Computed values

* Al4MgGeN6 [Cm, No. 8], keeping the MgAl4ZrN6 lattice: DFT-PBEsol mean nearest-neighbour (NN) spacing 1.906 Å, mean distance d_avg of the 4 nearest atoms from the Ge site 1.915 Å
* Sn5Ge11 [Pm, No. 6], +0.8% biaxial strain parallel to (001): DFT-r2SCAN lattice parameter a 7.358 Å, b-axis length 4.247 Å, c-axis lattice parameter 13.79 Å, calculated density 5.365 g/cm^3, mean nearest-neighbour (NN) spacing 2.527 Å, minimum first-shell coordination distance d_min of Ge 2.447 Å
* PdFe [R-3m, No. 166]: revPBE net magnetization 1.60 μB/atom; vs experiment: Fe0.5Pd0.5 (alloy, Fm-3m): saturation moment per atom 1.604 μB
* KYZr2O6 [Amm2]: DFT-r2SCAN orientationally averaged effective hole mass (harmonic average) 1.650 m₀
* TiZrSr2O6 [Pmna, No. 53]: optB86b-vdW (remark: doubtful) me* 0.80 m₀
* Mg2BrCl3 [Cm]: MACE-MPA-0+D3(BJ) (machine-learned potential) atomic volume 23.3 Å3/atom
* SnCdCu2O4 [C2/m, No. 12], -1% biaxial strain parallel to (001): SCAN calculated band-gap energy 0.47 eV
* AlB2-type MoB2: BLYP atomic volume 9.2 Å3/atom; vs experiment: volume 8.14 Å³/atom (diffraction)